Compound  Symmetry  Case  measured  Functional  Remark  Result
BaMnAl3  Pm-3m, No. 221  Ca incorporated on the Ba sublattice, 1/8 substitution  -  r2SCAN+rVV10+SOC  -  density of states within about 0.4 eV of the Fermi energy 0.350 states/eV per atom
SrNi2F6(11-20)  P-31m, No. 162  t_film = 10.4 Å  -  r²SCAN  -  net spin moment 0.4 μ_B/atom
HfAsP(1 0 0)  P4/nmm, No. 129  t_film = 10.7 Å  -  r²SCAN  -  vacuum work function 4.4 eV
CaPS3  R-3, No. 148  neutral antisite P on the S sublattice, supercell size: 40 atoms  -  LDA  -  total magnetization of the cell 1 μ_B; highest spin moment of any atom 0.719 μ_B
Ta2WS5Se  Cm, No. 8  nanosheet, 1 monolayer  -  LDA  -  computed energy band gap 0.0 eV
Sc3Fe8Ga  Cm  -  -  r2SCAN+rVV10  -  density of states within about 0.4 eV of the Fermi energy 0.711 states/eV per atom; near-EF spin polarization -36.69 %; highest spin moment of any atom 2.540 μ_B
Zr3InN2  P63/mmc  C substituting for N, 1 in 12  -  r²SCAN  -  unit-cell edge length a 3.277 angstrom; c-axis length 20.26 angstrom; mean dopant–neighbour distance over the 6 closest atoms 2.292 angstrom; relative change in volume per atom 0.589 %
ordered Ta0.5Nb0.5Pt2  Cmmm, No. 65  -  -  optB88-vdW  -  density of states within about 0.4 eV of the Fermi energy 0.440 states/eV per atom
FeIr3Ga2(1 0 1)  P4/mmm, No. 123  t_film = 11.4 Å  -  r²SCAN  -  vacuum work function 4.6 eV
CdZn2SeTe2(1 0 0)  I-4m2, No. 119  t_film = 10.7 Å  -  r²SCAN  -  computed smallest direct gap 1.695 eV
ZrSnS2Se2  C2/m, No. 12  nanosheet, 2L  -  LDA  -  energy of cleavage 0.3 J m-2
BeCu2SiS4  I-42m, No. 121  Cd incorporated on the Cu sublattice, 1/10 substitution  -  r²SCAN  -  unit-cell edge length a 5.064 angstrom; c-axis length 10.63 angstrom; mean dopant–neighbour distance over the 4 closest atoms 2.475 angstrom; relative change in volume per atom 2.681 %
Ba2Mg6Sn3(10-10)  P-62m, No. 189  t_film = 7.6 Å  -  r²SCAN  -  γ_surf 0.6 J m-2
TiIrZn2(1 1 0)  F-43m, No. 216  t_film = 12.9 Å  -  r²SCAN  doubtful: the cells may differ in a second way, such as a distortion that only some of them made, so their differences needn't come from the stated change  vacuum work function 4.4 eV
V6Ga2C(1 0 1)  I4/mmm, No. 139  t_film = 8.8 Å  -  LDA  -  density of states within about 0.2 eV of the Fermi energy 0.877 states/eV per atom
ZrSbSe(1 0 0)  Immm, No. 71  t_film = 9.4 Å  -  TASK  -  computed energy band gap 0.0 eV
TiW4(1 0 0)  I4/m, No. 87  t_film = 10.6 Å  -  HSE  -  density of states within about 0.2 eV of the Fermi energy 0.523 states/eV per atom
CsPbAs  R3m  (010) surface, 6.5 Å film  -  r²SCAN  -  valence band maximum below the vacuum level 3.1 eV
MnSbTe(0 0 1)  P2_1/c, No. 14  t_film = 5.9 Å  -  WC  -  net spin moment 0.8 μ_B/atom
Au3Cu  P63/mmc  (10-10) surface, 9.7 Å film  -  r2SCAN+SOC  doubtful: it includes the strain energy of another functional's geometry  γ_surf 1.0 J m-2
rock-salt gallium nitride  Fm-3m, No. 225  Fe incorporated on the Ga sublattice, 1/27 substitution  undoped GaN (P63mc): band gap = 3.34 eV  HSE  doubtful  computed maximum bandgap in the neighbourhood of the Fermi energy 1.816 eV; total magnetization of the cell 1.001 μ_B; highest spin moment of any atom 1.067 μ_B
RaMoF6  R-3m, No. 166  -  -  HSE  doubtful: the cells may differ in a second way, such as a distortion that only some of them made, so their differences needn't come from the stated change  computed maximum bandgap in the neighbourhood of the Fermi energy 3.587 eV; computed ε(lowest unoccupied) − ε(highest occupied) 2.171 eV
HfPo(10-10)  P6_3/mmc, No. 194  t_film = 6.4 Å  -  HSE  -  valence band maximum below the vacuum level 3.9 eV
BiSF  P3m1, No. 156  nanosheet, 2L  -  HSE06+D3  -  computed smallest direct gap 2.103 eV